DFT results

According to GGA-PBEsol, RhCo (space group R-3m) has a cell volume per atom of 12 Å³ per atom.

At the DFT-LDA level, a (101̄1) slab of Mg (magnesium) (space group R3̄m) (11.0 Å thin film) shows a density of states N(E) averaged over approximately EF ± 0.2 eV of 0.411 states/eV per atom.

At the PW91 level, a hydrogen atom occupying a nitrogen lattice site (site 1 of 3) in W₃Ta₂C₂N₃ (space group P3m1) (dopant: H, 16.7%) shows a density of states N(E) averaged over approximately EF ± 0.4 eV of 0.208 states/eV per atom.

According to r2SCAN+SOC, V substituting for Nb (site 2 of 2) in TiTaNb2C4 (space group P4mm) (1 in 8) has a density of states N(E) averaged over approximately EF ± 0.4 eV of 0.333 states/eV per atom.

According to rev-vdW-DF2, a free-standing 2D crystal of Bi₂OS₂ (space group P4/nmm) (2-layer) has a computed minimum direct band gap of 0.729 eV. When bulk Bi2OS2 (tetragonal layered, CeOBiS2 type, P4/nmm) is measured, the band gap is 0.99 eV (powder, diffuse reflectance).

At the GGA-PBE level, Ga₈Al₄C₃ (space group C2) shows a cell volume per atom of 20 Å³ per atom.

According to GGA-PBEsol, PbK (space group P4/mmm) (remark: doubtful) has a ħω_p,c of 1.797 eV.

According to DFT-LDA, a silver atom occupying a copper lattice site in CuP₂ (copper diphosphide) (space group P2₁/c) (1 in every 8 substituted) has a computed widest gap in the density of states around EF of 0.735 eV and a computed HOMO-LUMO energy gap ΔEHL of 0.735 eV. When undoped CuP2 (P21/c) is measured, the band gap is 1.55 eV (optical absorption edge at room temperature).

According to r²SCAN, neutral hydrogen in an interstitial position in rutile-type nickel fluoride (supercell size: 24 atoms) (remark: doubtful) has a cell spin magnetic moment of 0.444 μB and a highest spin moment of any atom of 1.727 μB.

At the MS2 level, MoP (molybdenum phosphide) (space group P6̄m2) shows a density of states N(E) averaged over approximately EF ± 0.2 eV of 0.373 states/eV per atom and an average vF of 6.385 10⁵ m/s.

According to GGA-PBE, HgNa₂O₂ (space group I4/mmm) has a computed minimum direct band gap of 1.933 eV.

At the GGA-PBEsol level, a neutral Al vacancy in AgCuAl (space group P3m1) (27-atom cell) shows an average nearest-neighbor outward relaxation at the defect site of -0.032 Å and a max. displacement of host atoms of 0.082 Å.

At the GGA-PBEsol level, a carbon atom occupying a nitrogen lattice site in ordered Ta₀.₅Nb₀.₅N (space group P6̄m2) (1 in every 18 substituted) shows a density of states N(E) averaged over approximately EF ± 0.4 eV of 0.224 states/eV per atom.

At the PET-OMat-S (machine-learned potential) level, a neutral beryllium monovacancy in BeGeAs₂ (space group P3m1) (supercell size: 36 atoms, reference: pure elements) shows a formation energy of 2.1 eV.

According to SevenNet-0 (machine-learned potential), NiPdSi(010) surface (space group Amm2) (5.6 Å thin film) has a surface energy γ of 1.1 J m-2.

At the GGA-PBEsol level, M'-YTaO4 (space group P2/c) (remark: doubtful: it includes the strain energy of another functional's geometry) shows a formation energy per atom of -3.4 eV/atom. In the lab, it shows a formation enthalpy of -2067 kJ/mol (M' monoclinic, powder, 298 K, oxide melt solution calorimetry with literature oxide enthalpies).

At the PET-OMAD-S (machine-learned potential) level, a phosphorus atom occupying a tin lattice site in SnPdZr (space group F4̄3m) (1 in every 8 substituted) shows an energy of substitution of 0.3 eV.

According to GGA-PBE, a (010) slab of BaSe₂ (barium diselenide) (space group C2/c) (9.6 Å thin film) has a computed E_gap of 0.9 eV.

At the SevenNet-l3i5 (machine-learned potential) level, Sn₄GeC₃ (space group P4̄3m) shows a cell volume per atom of 19 Å³ per atom.

At the GGA-PBEsol level, a tungsten atom occupying a molybdenum lattice site in Ru₇Mo (space group Cmm2) (1 in every 4 substituted) shows a density of states N(E) averaged over approximately EF ± 0.4 eV of 0.806 states/eV per atom.

According to r2SCAN+rVV10, a neutral copper monovacancy (site 1 of 2) in Cu₃Pd (space group P4/mmm) (32-atom simulation cell, -2% equibiaxial strain parallel to (001)) has a density of states N(E) averaged over approximately EF ± 0.4 eV of 0.327 states/eV per atom.

At the optB86b-vdW level, the (010) surface of TaWSi4 (space group Cmmm) (12.0 Å film) shows a WF of 4.5 eV.

At the GGA-PBEsol level, Al₃CuAg (space group P3m1) shows a bulk modulus K of 101 GPa.

According to DFT-LDA, the (11-20) surface of InBP2 (space group R3m) (7.4 Å film) has a computed minimum direct band gap of 0.689 eV.